DFT results

Q: What does PBE give for Cd3 S3 Se2 Zn2(11-20) surface (space group R3m, No. 160) (6.1 Å film)?
A: The ionization energy is 5.77 eV.

Task: estimate the PBE result for a neutral Hf vacancy in HfZrW4 (space group F-43m) (24-atom cell).
Answer: density of states within about 0.4 eV of the Fermi level 0.753 states/eV per atom

Task: estimate the PBEsol result for Ti1 W2(1 0 0) surface (space group Fmmm, No. 69) (7.9 Å film).
Answer: density of states within about 0.2 eV of the Fermi level 1.000 states/eV per atom

Task: estimate the GFN1-xTB (tight binding) result for neutral Li in an interstitial position (Li_i) in ordered Si0.5Ge0.5 (space group Pmma, No. 51) (32-atom cell).
Answer: computed gap between filled and empty levels 0.000 eV

Task: estimate the rigid-ion Morse (force field) result for the (0 0 1) face of karrooite (MgTi2O5) (15.2 Å film).
Answer: surface energy 1.41 J/m²

Q: What does LAK give for a Sb dopant on a S site (Sb_S) in a sheet of Hf1 S2 (12.5% Sb) (remark: doubtful: the moment doesn't fit the electron count, so bands are partly filled on this k-mesh)?
A: The net spin moment of the cell is 0.840 μB and the largest spin moment on one atom is 0.222 μB.

Task: estimate the optB88-vdW result for Ge1 Mg2 N4 Sn1 (space group Pc, No. 7).
Answer: hole mass (harmonic mean over directions) 0.559 m_e

Q: What does rSCAN give for neutral Te on the Se site (Te_Se) in Se1 Te1 Zr1 (space group P-6m2, No. 187) (24-atom cell)?
A: The density of states within about 0.4 eV of the Fermi level is 0.396 states/eV per atom.

Task: estimate the PBEsol result for the (11-20) surface of HfZr3 (space group P-6m2) (7.9 Å film).
Answer: density of states within about 0.2 eV of the Fermi level 1.028 states/eV per atom

Q: What does HSE06@PBE give for an isolated sheet of S1 Se2 Sn4 Te1 (space group Pm, No. 6) (2 layers)?
A: The computed smallest direct gap is 1.144 eV.

Task: estimate the PBEsol result for As1 Nb1 P1 Ta1(0 1 0) surface (space group Imm2, No. 44) (6.8 Å film).
Answer: density of states within about 0.2 eV of the Fermi level 0.599 states/eV per atom

Task: estimate the PBEsol result for B2 MgTl (space group Pm-3m).
Answer: density of states within about 0.4 eV of the Fermi level 0.370 states/eV per atom

Task: estimate the AM05 result for Ge3 S1 Te2 (space group Cm, No. 8) (remark: doubtful: it includes the strain energy of another functional's geometry).
Answer: formation energy -0.11 eV per atom

Task: estimate the PET-OMAD-S (machine-learned potential) result for a neutral missing N atom (v_N) in C1 Hf1 N1 Zr1 (space group R3m, No. 160) (28-atom cell, from the pure elements).
Answer: formation energy 3.67 eV

Q: What does PBE give for neutral Y on the Cu site (Y_Cu) in Au1 Cu4 Y1 (space group F-43m, No. 216) (24-atom cell)?
A: The density of states within about 0.4 eV of the Fermi level is 0.393 states/eV per atom.

In the lab, FeP4 (C2/c) shows a = 5.054, b = 10.407, c = 11.069 Å (crystal structure determination, on the paper's own axes). In the lab, FeP4 (monoclinic, P21/c) shows a density of 4.133 g/cm³.
Task: estimate the PBEsol result for β-FeP4.
Answer: lattice constant a 5.025 Å, lattice constant b 10.33 Å, lattice constant c 11.01 Å, density 4.176 g/cm³, mean distance to the nearest neighbour 2.193 Å and β of the conventional cell 90.91 °